Computed values

MoNbS2Se2 (P3m1), -3.6% biaxial (0001) strain at constant perpendicular cell length by PBE+D3(BJ) => mean distance to the nearest neighbour 2.450 Å, shortest distance from Se to its first shell of neighbours 2.517 Å, longest distance from Se to its first shell of neighbours 2.563 Å
NbWMo2S8 (Cm) by PBE+D3(BJ) => shortest distance from W to its first shell of neighbours 2.393 Å, longest distance from W to its first shell of neighbours 2.408 Å
ordered In0.25Ga0.75N (P-4m2), +2.4% (001) biaxial strain by GFN1-xTB (tight binding) => energy relative to the unstrained cell 6.346 meV/atom, mean in-plane stress, positive in tension 2.977 GPa
In3AsSb2 (Imm2) by revPBE+D3(BJ) => volume 32 Å³ per atom
Hf2Sr2O5Te (I422), pressure: 2 GPa by GGA-PBEsol (remark: doubtful: the result may have an error that comes from the set-up or the analysis) => mean electron effective mass 0.66 electron masses
W3Ta3C2N (P3) by r2SCAN meta-GGA => formation energy -0.4 eV per atom
dhcp La by GGA-PBEsol (remark: doubtful) => mean Fermi velocity 2.468 10⁵ m/s
Sn2Cu3Co3 (Pmm2) by GGA-PBE => density of states within about 0.2 eV of the Fermi level 0.910 states/eV per atom, spin polarisation near the Fermi level -42.45 %, largest spin moment on one atom 1.015 μB
AgEuAs (P63/mmc) by CHGNet 0.3.0 (machine-learned potential) => volume 24 Å³ per atom [measured: volume = 23.86 Å³/atom (diffraction)]
Ti2ZrBa3O9 (Pmm2) by GGA-PBE => mean electron effective mass 0.77 electron masses
MoCrO6 (P4/mmm), pressure: 7.5 GPa by GGA-PBEsol (remark: doubtful) => density of states within about 0.2 eV of the Fermi level 0.452 states/eV per atom
AlCuEuF6 (P-31c) by PBE+U => lattice constant a 5.474 Å, lattice constant c 10.10 Å
NiAs-type CrSb (P63/mmc), relaxed from Pnma by MACE-MPA-0 (machine-learned potential) => energy relative to the P63/mmc structure 0.00 meV/atom
Co2BeSi (Fm-3m), in the MnCo2Si lattice by GGA-PBE => net magnetic moment 0.0 μB per atom
V6PtSi (Pm-3) by MACE-MPA-0 (machine-learned potential) => volume 13 Å³ per atom
WMo2 (P-3m1), -1% biaxial strain in the (0001) plane by EAM (force field) => lowest optical phonon at the zone centre (negative if imaginary) 162.2 cm⁻¹
ScTlSe2 (R-3m) by rev-vdW-DF2 => calculated band gap 0.5 eV
SnNbBa2O6 (P4/mmm), pressure: 12 GPa by GGA-PBEsol => volume 13 Å³ per atom
B6N5P (Cm), -2% (010) biaxial strain by r2SCAN+D3(BJ)-ATM => volume 7 Å³ per atom
Sn3CuHf5 (P63/mcm), -1% (0001) biaxial strain by r2SCAN meta-GGA => volume 20 Å³ per atom
Mo2HfN3 (P63/mmc), +3% (11-20) biaxial strain by PET-OMat-S (machine-learned potential) => volume 11 Å³ per atom
Sn2Ag3Li3 (Pmm2), -1% (001) biaxial strain by GGA-PBE => volume 18 Å³ per atom
Cr2WHfN4 (P3m1), -3% biaxial strain in the (0001) plane, other dimensions held by GGA-PBE (remark: doubtful) => density of states within about 0.4 eV of the Fermi level 0.472 states/eV per atom
ordered Ge1.5Si1.5N4 (P-6), +0.8% (0001) biaxial strain by PET-OMat-S (machine-learned potential) => volume 12 Å³ per atom